Computed values

Compound & Space group & Method & Remark & Formation energy from the elements [eV per atom] & observed \\
\hline
AgLi$_{2}$F$_{6}$ & P$\bar{4}$2$_{1}$m & GGA-PBEsol & - & -1.70 & - \\
In3AlN4 & C2/m & MACE-MPA-0 (machine-learned potential) & - & -0.03 & - \\
NbAgLi$_{2}$O$_{4}$ & P$\bar{6}$m2 & GGA-PBE & doubtful: it includes the strain energy of another functional's geometry & -1.56 & - \\
MnAg$_{2}$Si & Fm$\bar{3}$m & GGA-PBEsol & - & 0.27 & - \\
Sn5C4Ge & P3m1 & rev-vdW-DF2 & - & 0.76 & - \\
ScInO$_{3}$ & R32 & DFT-LDA & - & -2.84 & - \\
HfSi & Cmcm & GGA-PBE & - & -0.45 & HfSi (Pnma): formation enthalpy -34 kcal/mol (298 K, listed as formation energy) \\
ordered Sc$_{0.75}$In$_{0.25}$N & R$\bar{3}$m & rVV10 & doubtful: it includes the strain energy of another functional's geometry & -1.43 & - \\
Zr$_{8}$C$_{3}$N$_{5}$ & Cm & GGA-PBEsol & - & -1.59 & - \\
CoPtTi$_{2}$ & P4/mmm & RPBE & - & -0.56 & - \\
AgInO & Cmme & MS2 & doubtful: it includes the strain energy of another functional's geometry & -0.31 & - \\
Ba2PbAs2 & Cmc21 & r2SCAN+D3(BJ) & doubtful: it includes the strain energy of another functional's geometry & -1.03 & - \\
B2 WTa & - & GGA-PBEsol & doubtful: it includes the strain energy of another functional's geometry & -0.09 & - \\
Cd$_{5}$MgSe$_{3}$Te$_{3}$ & P3m1 & r2SCAN+SOC & - & -0.74 & - \\
TiGeO$_{4}$ & F$\bar{4}$3m & GGA-PBE & - & -2.33 & - \\
TaNb2CN2 & P-6m2 & PW91 & doubtful: it includes the strain energy of another functional's geometry & -1.04 & - \\
klockmannite CuSe & P63/mmc & PET-MAD-S 1.6 (machine-learned potential) & doubtful: it includes the strain energy of another functional's geometry & -0.18 & formation enthalpy -39.5 kJ/mol (α, 298.15 K, direct synthesis calorimetry) \\
ordered NiP$_{0.5}$As$_{0.5}$ & Amm2 & GGA-PBEsol & - & -0.40 & - \\
Cd3Se2Te & P63mc & GGA-PBEsol & - & -0.49 & - \\
NiCuDySb$_{2}$ & P4/nmm & GGA-PBE & - & -0.46 & - \\
ZnPt & P6$_{3}$/mmc & GGA-PBE & doubtful: it includes the strain energy of another functional's geometry & -0.27 & - \\
InBAs$_{2}$ & R3m & GGA-PBE & - & 0.26 & - \\
GeZrTi$_{2}$O$_{8}$ & I$\bar{4}$m2 & MACE-MPA-0 (machine-learned potential) & - & -2.66 & - \\
AlRu$_{2}$Mo & Fm$\bar{3}$m & MACE-MPA-0 (machine-learned potential) & - & -0.30 & - \\
sodium hexafluoroarsenate (NaAsF$_{6}$) & R$\bar{3}$ & r2SCAN+rVV10+SOC & - & -2.59 & - \\
Ti$_{3}$NbO$_{8}$ & C2/m & SCAN & doubtful: it includes the strain energy of another functional's geometry & -3.20 & - \\
indium vanadate (InVO$_{4}$) & I4$_{1}$/a & GGA-PBEsol & - & -2.08 & - \\
VMnNa$_{2}$F$_{7}$ & Imma & PBE+U & - & -3.09 & - \\
ordered AlTe$_{0.5}$Se$_{0.5}$ & R3m & DFT-LDA & - & -0.47 & - \\
MnRhNiPb & F-43m & RPBE & - & 0.04 & - \\
cubic perovskite lead titanium oxide & - & GGA-PBE & - & -2.27 & PbTiO3 (P4mm): formation enthalpy -1191 kJ/mol (single crystal, 298 K, Knudsen effusion mass spectrometry with DSC heat capacities) \\
Sn$_{2}$CuBi$_{2}$Pd$_{3}$ & Pmm2 & WC & doubtful: it includes the strain energy of another functional's geometry & -0.15 & - \\